DFT results

Compound  Space group  System  measured  Theory  Remark  Volume [Å³/atom]
trigonal C4Ge4PbSi7  No. 156  at 5 GPa  -  PET-OMat-S (machine-learned potential)  -  15.1
ZrN  F-43m  -  ZrN (Fm-3m): volume 11.99 Å³/atom (diffraction)  SevenNet-0 (machine-learned potential)  -  15.5
orthorhombic Nb-Sn compound NbSn2  No. 70  -  volume 22.19 Å³/atom (diffraction)  DFT (PBEsol)  -  22.0
trigonal BiGaSe2Te  No. 156  at 1 GPa  -  rev-vdW-DF2  -  26.4
Pt2NI  P-4m2  -  -  PET-OMAD-S (machine-learned potential)  doubtful: it relaxed to a cell whose proportions differ from the given one's by over 8%  18.2
orthorhombic Al3As2P  No. 44  -  -  PET-OMat-S (machine-learned potential)  -  22.6
tetragonal tin niobium germanide SnNbGe2  No. 115  -  -  vdW-DF-cx  -  27.8
rhombohedral indium sulfide In2S3  No. 166  -  In2S3 (R-3c): volume 21.83 Å³/atom (diffraction)  DFT (LDA)  -  21.3
cubic C4SiTi3  No. 215  -  -  PET-OMat-S (machine-learned potential)  -  12.6
tetragonal BiSSbZn  No. 129  at 3 GPa  -  PET-OMAD-S (machine-learned potential)  -  22.1
monoclinic Ru-Co-Ni compound RuCoNi2  No. 9  uniaxial [100] strain of +2.4%  -  SevenNet-l3i5 (machine-learned potential)  -  11.6
trigonal ordered Mg0.25Zn0.75O  No. 156  uniaxial [0001] strain of +3%  -  DFT (PBEsol)  -  12.0
orthorhombic Co-Au-Cu-Zn compound CoAuCu2Zn4  No. 47  -  -  DFT (PBEsol)  -  12.9
VNbO4  P-4m2  at 4 GPa  -  DFT (PBEsol)  -  9.6
monoclinic CoGePtSi  No. 6  -  -  DFT (PBEsol)  -  13.8
Na2SrSnS4  I-42m  -  Na2SrSnS4 (R3c): volume 24.32 Å³/atom (296 K, diffraction)  PET-MAD-S 1.6 (machine-learned potential)  -  25.4